According to optB88-vdW, BAl3Sb4 (Pmm2, No. 25) (under an applied pressure of 3 GPa) has a volume of 25 A^3/atom. At the MACE-MPA-0 (machine-learned potential) level, LiCo6P4 (P-6m2, No. 187) shows a volume of 11 A^3/atom. According to MS2, rutile SnO2 (P4_2/mnm, No. 136) (ε_[001] = +3%, uniaxial) has a volume of 12 A^3/atom. In experiments on unstrained SnO2 (P42/mnm), the volume is 11.97 Å³/atom (diffraction). According to DFT-PBEsol, ordered Zr0.25Ti0.75Si (Pm, No. 6) has a volume of 15 A^3/atom. At the DFT-PBEsol level, ordered Sn0.25Si0.25Ge0.5O2 (P-1, No. 2) shows a volume of 10 A^3/atom. According to PET-MAD-S 1.6 (machine-learned potential), ordered Sn0.25Si0.25Ge0.5 (P3m1, No. 156) (ε_[1-100] = +2.4%, uniaxial) has a volume of 25 A^3/atom. At the DFT-PBE level, Sr2TiSnO6 (P4/m, No. 83) (-0.75% (110) biaxial strain) shows a volume of 13 A^3/atom. At the rigid-ion Morse (force field) level, TiO2-II (ε_[001] = -1.5%, uniaxial) shows a volume of 10 A^3/atom. In the lab, unstrained TiO2 (P42/mnm) shows a volume of 10.40 Å³/atom (diffraction). At the DFT-PBEsol level, Cu2InAlO4 (C2/m) shows a volume of 12 A^3/atom. At the PET-OMat-S (machine-learned potential) level, RuSi2 (Fm-3m, No. 225) shows a volume of 15 A^3/atom. At the SevenNet-0 (machine-learned potential) level, Ni (Fm-3m) (-1.5% biaxial strain in the (001) plane) shows a volume of 11 A^3/atom. Experiment gives unstrained Ni (Fm-3m) a volume of 10.94 Å³/atom (293 K, diffraction). According to PBE+D3(BJ), PbCdSe2 (P-6m2) has a volume of 34 A^3/atom. According to SevenNet-l3i5 (machine-learned potential), Au3Ag5 (Pm, No. 6) (ε_[100] = +2%, uniaxial) has a volume of 18 A^3/atom. According to DFT-PBEsol, ordered Hf0.25Zr0.25Ti0.5N (Pmmm, No. 47) (+1.6% (010) biaxial strain) has a volume of 11 A^3/atom. At the DFT-PBEsol level, Ga2NSb (P-4m2) shows a volume of 19 A^3/atom. At the DFT-PBEsol level, LaIn3 (Pm-3m, No. 221) shows a volume of 26 A^3/atom. At the DFT-PBE level, GaAlNAs (Pmm2, No. 25) (ε_[100] = +1.5%, uniaxial) shows a volume of 17 A^3/atom. According to DFT-r2SCAN, ordered PbCd1.5Zn0.5Se3 (P4/mmm, No. 123) (under an applied pressure of 1 GPa) has a volume of 24 A^3/atom. According to DFT-PBE, Sr2Fe2OS2F2 (I4/mmm, No. 139) (spin-unpolarized) has a volume of 15 A^3/atom. In the lab, Sr2Fe2OS2F2 (I4/mmm) shows a volume of 16.32 Å³/atom (293 K, diffraction). At the DFT-PBE level, ordered Mg0.125Zn0.875S (P3m1, No. 156) (+2% (0001) biaxial strain) shows a volume of 21 A^3/atom. At the SevenNet-l3i5 (machine-learned potential) level, ordered CdS0.5Se0.5 (R3m, No. 160) (+0.5% (0001) biaxial strain) shows a volume of 28 A^3/atom. At the DFT-PBEsol level, LaY3O6 (R-3, No. 148) (ordered, space group R3, 12% unlike pairs) shows a volume of 15 A^3/atom. According to PET-OMAD-S (machine-learned potential), CaY6Au (P-6m2, No. 187) has a volume of 28 A^3/atom. At the PET-OMAD-S (machine-learned potential) level, Mo6NiRh (Pm-3, No. 200) (+1% (110) biaxial strain) shows a volume of 15 A^3/atom. At the DFT-PBEsol level, wurtzite InSb (P6_3mc, No. 186) shows a volume of 35 A^3/atom. Experimentally, InSb (F-43m) has a volume of 33.98 Å³/atom (diffraction). At the optB88-vdW level, NiPO4 (P3_121, No. 152) shows a volume of 12 A^3/atom. At the SevenNet-l3i5 (machine-learned potential) level, ordered Ge0.25Si0.75O2 (P2/m, No. 10) shows a volume of 8 A^3/atom. According to PBE+U, NaMgMnF6 (C2/c, No. 15) has a volume of 12 A^3/atom. According to revPBE, Ni2MnSi (Fm-3m) has a volume of 12 A^3/atom. At the DFT (LDA) level, SnO (Pmn2_1, No. 31) (remark: doubtful: it relaxed to a cell whose proportions differ from the given one's by over 8%) shows a volume of 17 A^3/atom. In experiments on SnO (P4/nmm), the volume is 17.46 Å³/atom (diffraction). According to PBE+D3(BJ), Sb2Te3 (R-3m) (-1% biaxial strain in the (0001) plane) has a volume of 31 A^3/atom. When unstrained Sb2Te3 (R-3m) is measured, the volume is 31.97 Å³/atom (302 K, diffraction). According to PET-OMat-S (machine-learned potential), TaVH (Cm, No. 8) (-1% (001) biaxial strain) has a volume of 11 A^3/atom.